- wurtzite InN (space group P6_3mc, #186), under uniaxial strain of +1.5% in the [1-100] direction, other dimensions fixed: DFT-r2SCAN (remark: without LO-TO splitting) highest zone-center phonon 560 cm⁻¹; vs experiment: InN (F-43m): highest zone-centre phonon 457 cm⁻¹ (film, Raman scattering)
- NaAgS (space group I4/mmm): DFT-PBE lowest optical phonon at the zone centre (negative if imaginary) 15.48 cm⁻¹
- YSc2N3 (space group Immm, #71), external pressure of 6 GPa: DFT-PBE (remark: without LO-TO splitting) highest zone-center phonon 555 cm⁻¹
- rock-salt InSb (space group Fm-3m, #225): PET-OMAD-S (machine-learned potential) (remark: without LO-TO splitting) highest zone-center phonon 105 cm⁻¹; vs experiment: InSb (zincblende, F-43m): highest zone-centre phonon 179.6 cm⁻¹ (300 K, polarized micro-Raman)
- NbWMoSi6 (space group Fmm2), -2.4% biaxial strain in the (001) plane: DFT-r2SCAN lattice constant a 4.459 Å, lattice constant b 7.736 Å, lattice constant c 13.80 Å, density 7.551 g/cm³, mean distance to the nearest neighbour 2.574 Å, shortest distance from Nb to its first shell of neighbours 2.574 Å
- Li2PbMgAsPO8 (space group P3, #143): revPBE+D3(BJ) computed smallest direct gap 4.685 eV
- Mn2P2S3Se3 (space group R3), -0.5% biaxial strain in the (0001) plane: r²SCAN+rVV10 lattice constant a 6.167 Å, lattice constant c 19.74 Å, density 3.870 g/cm³, mean distance to the nearest neighbour 2.205 Å, shortest distance from Mn to its first shell of neighbours 2.597 Å, longest distance from Mn to its first shell of neighbours 2.708 Å
- SnGe7S2Se6 (space group Pm, #6), biaxial ε_∥ = +1.6%, (001) plane: DFT (LDA) computed band gap 0.81 eV
- ZrNBr (space group Pmmn, #59): r²SCAN+D3(BJ) longest distance from Zr to its first shell of neighbours 2.148 Å
- rock-salt ThN (space group Fm-3m, #225): rVV10 elastic constant C44 74.98 GPa, Poisson's ratio (Hill average) 0.284, longitudinal speed of sound in a polycrystal 5.019 km/s, transverse speed of sound in a polycrystal 2.755 km/s, elastic Debye temperature 350.6 K; vs experiment: Debye temperature 284 K (calorimetric)
- ScBN2 (space group P-3m1): rev-vdW-DF2 lowest optical phonon at the zone centre (negative if imaginary) -65.88 cm⁻¹
- CoNiSn4 (space group P4/mmm): MACE-MPA-0 (machine-learned potential) volume 20.2 Å³ per atom